Simulation summary

Formula, Space group, System, Theory, Remark, Result, experiment
Zn2IrY3, "P4/mmm, #123", -, MACE-MPA-0 (machine-learned potential), -, lowest optical phonon at the zone centre (negative if imaginary) 67.71 cm⁻¹, -
MgZnO2, R3m, at 2.5 GPa, r²SCAN, -, volume 12 Å³/atom, -
CuLaO3, "Ama2, #40", -, GGA-PBEsol, -, mean electron mass 2.75 m_e, -
indium(I) selenide, "P-3m1, #164", -, HSE06, without LO-TO splitting, top optical phonon 115 cm-1, -
Sr2KO6I, "R-3, #148", -, GGA-PBEsol, -, lowest optical phonon at the zone centre (negative if imaginary) 98.85 cm⁻¹; mean electronic relative permittivity 3.310; long-wavelength refractive index (mean over directions) 1.819; birefringence (extraordinary less ordinary index) 0.014, -
CsRbLi4BiSb, Pmm2, at 2 GPa, PET-OMat-S (machine-learned potential), without LO-TO splitting, top optical phonon 404 cm-1, -
Ag2AuTi, "I4/mmm, #139", -, rSCAN, doubtful: it relaxed to a cell whose proportions differ from the given one's by over 8%, volume 17 Å³/atom, -
BaCaBiTaO6, R3, -, r2SCAN+D3(BJ), -, lowest optical phonon at the zone centre (negative if imaginary) 93.12 cm⁻¹; mean electronic relative permittivity 4.900; long-wavelength refractive index (mean over directions) 2.214; birefringence (extraordinary less ordinary index) -0.063, -
InAl2PAs2, P3m1, +1% uniaxial strain along [0001], r²SCAN, -, "energy relative to the unstrained cell 0.967 meV/atom; uniaxial stress, positive in tension 1.315 GPa", -
half-Heusler titanium cobalt antimonide, -, -, GGA-PBEsol, -, lowest optical phonon at the zone centre (negative if imaginary) 238.3 cm⁻¹; mean lattice thermal conductivity at 300 K 24.55 W/(m K); mean lattice thermal conductivity at 300 K with a single isotope of each element 25.11 W/(m K), thermal conductivity = 25 W/(m K) (300 K)
ZnPtMg, "Pm, #6", -, HSE06, -, energy of formation -0.6 eV/atom, -
PbIn2GeTe2, "Cm, #8", +3% biaxial (001) strain at constant perpendicular cell length, rVV10, -, mean distance to the nearest neighbour 2.854 Å; shortest distance from Ge to its first shell of neighbours 2.703 Å; longest distance from Ge to its first shell of neighbours 2.815 Å, -
zinc-blende SiGe, F-43m, +2.4% shear strain between [001] and [110], GGA-PBEsol, -, lowest optical phonon at the zone centre (negative if imaginary) 402.0 cm⁻¹; mean lattice thermal conductivity at 300 K 106.3 W/(m K); mean lattice thermal conductivity at 300 K with a single isotope of each element 145.5 W/(m K), -
Y4FeRuNi2, I4/mmm, -2.25% biaxial strain in the (110) plane, HSE06, -, computed band gap 0.0 eV, -
Al6P5As, "P-4m2, #115", +0.8% axial strain in the [001] direction, GFN1-xTB (tight binding), -, "energy relative to the unstrained cell 0.276 meV/atom; uniaxial stress, positive in tension 0.516 GPa", -
Si2CSn, "Fmm2, #42", "(010) biaxial strain, ε = +3%", PET-OMAD-S (machine-learned potential), -, volume 19 Å³/atom, -
Al3Ga2P3As2, "Imm2, #44", P = 3 GPa, r²SCAN, -, volume 21 Å³/atom, -
ZrS3, P21/m, -, r2SCAN+D3(BJ), -, volume 21 Å³/atom, -
SnCaTeO6, "P312, #149", -, r²SCAN, -, volume 13 Å³/atom, -
3R-CuYO2, -, -, HSE06, -, volume 15 Å³/atom, -
KCsBrI, "R3m, #160", -, GGA-PBEsol, -, hole mass (harmonic mean over directions) 1.443 m_e; shear modulus (Hill average) 5.80 GPa; Young's modulus (Hill average) 15.01 GPa; elastic constant C11 18.84 GPa; elastic constant C12 6.90 GPa, -
cesium hexafluoroosmate(V), "R-3m, #166", -, r²SCAN, without LO-TO splitting, top optical phonon 677 cm-1, -
InHF2, "C2/m, #12", -, r²SCAN, -, volume 19 Å³/atom, -
IrSrCsH6, "F-43m, #216", constrained to the CsBaIrH6 lattice, DD-r2SCANH, -, computed band gap 5.6 eV, -
La6As3P, Cm, "+1.5% uniaxial strain along [100], other dimensions held", r²SCAN, -, density of states within about 0.2 eV of the Fermi level 0.749 states/eV per atom, -
Zr2ScAg, "Pmm2, #25", -, LDA, -, volume 20 Å³/atom, -
K5NCl2, R-3m, -, PET-MAD-S 1.6 (machine-learned potential), -, lowest optical phonon at the zone centre (negative if imaginary) 59.29 cm⁻¹, -
SnGeIn2S5, "R3m, #160", -, rVV10, -, lowest optical phonon at the zone centre (negative if imaginary) 29.39 cm⁻¹, -
NiNbTi, "Fmmm, #69", -, GGA-PBEsol, -, bulk modulus 182 GPa, -
ZrSc2Ba3O9, "P-3m1, #164", "(11-20) biaxial strain, ε = +1.5%", r²SCAN, without LO-TO splitting, top optical phonon 691 cm-1, -
Al2GaSc3N6, "P3m1, #156", -, r²SCAN, -, volume 13 Å³/atom, -
Th2P2Se, "P-3m1, #164", -, GGA-PBEsol, -, energy of formation -1.3 eV/atom, -